Compound & Symmetry & Case & observed & Theory & Remark & Result \\
\hline
cubic SnI₄ & P-43m, No. 215 & - & - & rev-vdW-DF2 & - & Hill-averaged Poisson ratio 0.231 \\
V3Cu3Sn2 & P-6m2 & - & - & PW91 & doubtful: it includes the strain energy of another functional's geometry & E_f 0.1 eV/atom \\
spinel Sn₃N₄ & Fd-3m, No. 227 & under 9 GPa pressure & - & DFT (LDA) & - & m_e* 0.15 m_e \\
monoclinic HfTiCl₈ & P2, No. 3 & under uniaxial strain of +1.5% in the [001] direction & - & PBE+D3(BJ) & - & calculated bandgap 2.3 eV \\
L12 ScGa3 & Pm-3m & - & volume = 17.17 Å³/atom (diffraction) & DFT-r2SCAN & - & mean atomic volume 17 Å³/atom \\
tetragonal Al₂AsSb & P-4m2, No. 115 & in the Ga₂AsSb lattice & - & MACE-MPA-0 (machine-learned potential) & - & G_H 28.18 GPa; Hill-averaged Young's modulus 72.32 GPa; elastic constant C11 96.64 GPa; elastic constant C12 23.70 GPa; elastic constant C13 43.59 GPa; elastic constant C33 85.40 GPa \\
cubic CsPbBr₃ & - & - & - & PBE0@PBE & - & calculated bandgap 3.0 eV \\
tetragonal ZrGeO₄ & P-4m2, No. 115 & - & - & DFT-PBEsol & - & mass per unit volume 5.976 g cm⁻³; mean nearest-neighbour distance 1.951 Å; cell length a 3.434 Å; lattice constant c 5.369 Å; ⟨d⟩ from the Ge site to its 4 NNs 1.919 Å \\